Computed values

crystal & symmetry & observed & theory & mean atomic volume [Å³ per atom] \\
\hline
Cd$_2$GeS$_4$ & I$\bar{4}$ & - & r2SCAN & 23.9 \\
CuAu-I GaAlAs$_2$ & - & - & r2SCAN & 22.8 \\
ZnBeO$_2$ & I$\bar{4}$2d & - & r²SCAN+rVV10 & 8.9 \\
Li2CeN2 & P-3m1 & - & HSE06 & 11.8 \\
Zr$_5$N$_4$ & C2/m & - & r2SCAN & 13.5 \\
Ca2Al2SiO7 & P-421m & volume = 12.57 Å³/atom (diffraction) & r2SCAN & 12.3 \\
Sr$_4$AuCd$_3$ & P4/mmm & - & r2SCAN & 31.4 \\
MgGeI$_2$Br$_2$ & R$\bar{3}$m & - & HSE06+D3 & 30.5 \\
Rh2NbAl & Fm-3m & - & r2SCAN & 14.9 \\
VMo$_3$Sb$_4$O$_4$F$_{36}$ & P1 & - & r²SCAN+rVV10 & 14.0 \\
Er2Cu11Ga6 & R-3m & - & r2SCAN & 14.2 \\
rock-salt LaS & Fm$\bar{3}$m & volume = 24.24 Å³/atom (diffraction) & r2SCAN & 25.5 \\
GdCd$_3$ & P6$_3$/mmc & - & r2SCAN & 23.6 \\
lisitsynite (KSi$_2$BO$_6$) & - & volume = 12.23 Å³/atom (diffraction) & r2SCAN & 12.2 \\
Mg$_2$HfIr$_5$B$_2$ & P4/mbm & - & PBEsol & 13.7 \\
V$_{16}$SbSe$_{15}$ & Cm & - & r2SCAN & 18.6 \\
Tb$_2$Mo$_2$C$_3$ & C2/m & - & r2SCAN & 14.9 \\
ThTl$_3$ & Pm$\bar{3}$m & - & r2SCAN & 27.7 \\
Bi$_3$SbS$_6$ & P2$_1$/m & - & r²SCAN+rVV10 & 25.1 \\
Li2HgSnSe4 & I-42m & - & r²SCAN+rVV10 & 25.7 \\
SiTe$_8$Se$_7$O$_{32}$ & P1 & - & r²SCANh & 15.8 \\
Pd$_3$Se$_2$ & Cmcm & - & r2SCAN & 17.2 \\
IrSbSe$_4$ & C2/m & - & r²SCAN+rVV10 & 24.6 \\
SrCaSn & Pnma & volume = 35.12 Å³/atom (diffraction) & HSE06+D3 & 33.0 \\
LuNiO$_3$ & Pnma & LuNiO3 (P21/c): volume = 10.31 Å³/atom (diffraction) & r2SCAN & 10.2 \\
LuSc2N3 & P-3m1 & - & HSE06 & 12.0 \\
Li2Pd2Al & R-3m & - & r²SCAN+rVV10 & 13.7 \\
NaB$_6$ & Pm$\bar{3}$m & - & PBEsol & 10.2 \\
Ti5Hg2C3 & R-3m & - & PBEsol & 13.5 \\
NdGa$_6$ & P4/nbm & - & r²SCAN+rVV10 & 19.3 \\
Mg$_2$Ga$_2$SeS$_4$ & P3m1 & - & r²SCAN+rVV10 & 20.6 \\
Bi$_{16}$HfO$_{19}$(SO$_3$)$_7$ & P1 & - & HSE06 & 15.2 \\